DFT-HSE06 gives Ge4SO7 (R3) an onset of strong absorption (10 per μm) of 3.147 eV, a reflectance at 589 nm of 19.22 %, a refractive index at 589 nm of 2.538, an extinction coefficient at 589 nm of 0.224, a refractive index at 193 nm of 2.253 and an extinction coefficient at 193 nm of 0.990. DFT-r2SCAN predicts that BaSrP2F10 (Imm2) (on the lattice of BaSrB2F10) has a hole mass (harmonic mean over directions) of 1.924 m_e. BLYP predicts that Mn3V6TiZr2 (Immm, no. 71) has a density of states within about 0.4 eV of the Fermi level of 1.075 states/eV per atom. DFT (LDA) predicts that VSeS (R-3m, no. 166) has a density of states within about 0.2 eV of the Fermi level of 0.815 states/eV per atom. mBEEF predicts that Sn4ZnCu3La2 (P-4m2, no. 115) (-0.75% (001) biaxial strain) has a density of states within about 0.2 eV of the Fermi level of 0.324 states/eV per atom. SevenNet-l3i5 (machine-learned potential) gives InSbF6 (R-3, no. 148) (remark: without LO-TO splitting) a highest zone-center phonon frequency of 609 cm-1. rev-vdW-DF2 gives ZrWSe3Te (P-3m1, no. 164) (in the unit cell of WMoSe3Te) a density of states within about 0.4 eV of the Fermi level of 0.364 states/eV per atom. DFT-r2SCAN gives CuCaO2 (Cmmm, no. 65) (16 GPa) a volume of 11 Å³/atom. DFT-PBEsol predicts that Zn2Si2P3Sb (C2) (on the lattice of Zn2Si2As3Sb) has a mean electron effective mass of 0.13 m_e. SevenNet-0 (machine-learned potential) gives ordered Zr0.5Ti0.5GeO4 (I-4, no. 82) (-1.2% (001) biaxial strain) an energy relative to the unstrained cell of 3.869 meV/atom and a mean in-plane stress, positive in tension of -5.038 GPa. DFT-r2SCAN gives Ru5MoTaW (Cm, no. 8) a density of states within about 0.2 eV of the Fermi level of 0.837 states/eV per atom. r2SCAN+D3(BJ) predicts that pentaborane (I4mm, no. 107) has a formation energy of 0.0 eV/atom. r2SCAN+rVV10 gives beta-tin selenide (remark: doubtful: the gap is so narrow that the bands may be inverted) a mean electron effective mass of 0.19 m_e. rev-vdW-DF2 gives Pt2VS2Se4 (P3m1, no. 156) (magnetic ordering: ferromagnetic) a formation energy of -0.5 eV/atom. DD-RSH-CAM predicts that argon (R-3m, no. 166) (2 GPa) has a calculated smallest direct gap of 14.54 eV. In the lab, Ar (Fm-3m) at ambient pressure shows a band gap of 14.2 eV (exciton series limit in absorption and reflection). HSE06+D3(BJ) gives Al3BN2Sb2 (Pm, no. 6) a formation energy of -0.3 eV/atom. GW (G0W0@HSE06) gives AlSc3YN5 (Imm2, no. 44) a calculated smallest direct gap of 1.810 eV and a median energy of the optical transitions of 6.518 eV. DFT-PBEsol predicts that Pb2SnNb3O9 (Cmmm) has a density of states within about 0.4 eV of the Fermi level of 0.366 states/eV per atom. LDA+U gives H4MnO2Cl2 (C2/m, no. 12) (-1.5% [001] uniaxial strain) (remark: not the ground state) a hole mass (harmonic mean over directions) of 1.323 m_e and a largest spin moment on one atom of 4.511 μB. PBE+U gives Co3Rb2CsF9 (C2, no. 5) a largest spin moment on one atom of 2.800 μB. DFT-r2SCAN gives CuAu3 (Pmmn, no. 59) a bulk modulus of 153 GPa. DFT-PBEsol gives FeAu2In2 (P-3m1) a density of states within about 0.2 eV of the Fermi level of 0.740 states/eV per atom, a spin polarisation near the Fermi level of -66.82 % and a largest spin moment on one atom of 2.956 μB. MACE-MPA-0 (machine-learned potential) gives RuV7 (Im-3m, no. 229) a bulk modulus of 207 GPa. PBEsol+SOC predicts that SrVF6 (R-3m) has a largest spin moment on one atom of 0.949 μB and a largest orbital moment on one atom, in size of 0.078 μB.